First-principles data

formula & space group & case & method & remark & electron affinity χ [eV] & experiment \\
\hline
diamond-cubic Ge & Fd-3m & (111) surface, 19.5 Å film, hydrogen-capped & PBE+D3 & - & 4.2 & - \\
diantimony triselenide (Sb2Se3) & Pnma & 2D form, 1 layer & PBE+D3(BJ) & - & 4.4 & Sb2Se3 (Pnma): electron affinity = 4.15 eV \\
WMoSe2Te2 & Pm & 2D form, 2 layers & PBE+D3(BJ) & doubtful & 3.8 & - \\
PbGeAs2 & Cm & 2D form, 2 layers & r²SCAN & - & 4.6 & - \\
orthorhombic MgGeN2 & Pna21 & (100) surface, 13.7 Å film & HSE06@PBE & - & 3.0 & - \\
ordered Mg0.25Zn0.75O & R-3m & (11-20) surface plane, 4.6 Å film & HSE03 & doubtful: the step to a band edge, which was taken from another method's bands, may not hold here & 4.5 & - \\
stishovite (silicon(IV) oxide) & P42/mnm & (001) surface plane, 4.0 Å film & GGA-PBEsol & - & 5.0 & SiO2 (amorphous): electron affinity = 0.9 eV (300 K, approximate) \\
scacchite (manganous chloride) & - & 2D form, 1 layer & LDA & not the ground state & 5.1 & - \\
cadmium(II) telluride (CdTe) & - & (110) surface plane, 9.3 Å film & HSE & - & 3.7 & CdTe (F-43m): electron affinity = 4.28 eV (p-type) \\
4H-stannic sulfide & P63mc & 2D form, 4 layers & HSE06@PBE & doubtful & 5.1 & SnS2 (P-3m1): electron affinity = 4.16 eV (single crystal, 300 K, slight surface contamination, possible band bending, XPS and IPES) \\
wurtzite indium monoarsenide & P63mc & (10-10) surface plane, 15.1 Å film & HSE & - & 4.3 & InAs (F-43m): electron affinity = 4.9 eV \\
ordered PbS0.5Se0.5 & R-3m & (11-20) surface plane, 8.6 Å film & HSE06@PBE & - & 3.3 & - \\
BaLi2GeS4 & I-42m & (100) surface plane, 13.4 Å film & r²SCAN & - & 3.7 & - \\
yttrium orthoscandate (YScO3) & P3m1 & (11-20) surface plane, 5.3 Å film & GGA-PBEsol & - & 1.5 & - \\
aluminum(III) oxide (Al2O3) & - & (0001) slab, about 13 Å thick, with In for the outermost Al & r²SCAN & - & 2.1 & - \\
tungsten(IV) sulfide (WS2) & - & 2D form & GGA-PBEsol & - & 3.8 & - \\
gamma-lithium aluminium oxide & - & (001) surface plane, 4.7 Å film & PBEsol+D3 & - & 2.6 & - \\
cubic K2SiF6 & Fm-3m & (110) surface, 8.6 Å film & HSE06@PBE & - & 1.2 & - \\
gallium monoarsenide (GaAs) & - & (110) surface plane, 16.3 Å film & HSE06@PBE & - & 4.0 & electron affinity = 4 eV (zinc blende, single crystal, (110) face, cleaved in UHV) \\
α-dibismuth triselenide & - & 2D form, 1 layer & r²SCAN+D3(BJ) & - & 5.0 & - \\
GaVC2 & P63mc & (10-10) surface plane, 14.3 Å film & GGA-PBE & - & 3.7 & - \\
hafnium(IV) oxide (HfO2) & P42/nmc & (100) surface plane, 3.6 Å film & r²SCAN & - & 2.0 & HfO2 (phase not stated): electron affinity = 2.7 eV \\
orthorhombic lithium selenoindate & - & (010) surface plane, 8.6 Å film & GGA-PBE & - & 4.2 & - \\
GeSb2Se2Te2 & R3m & sheet, 1 layer & rev-vdW-DF2 & doubtful & 4.5 & - \\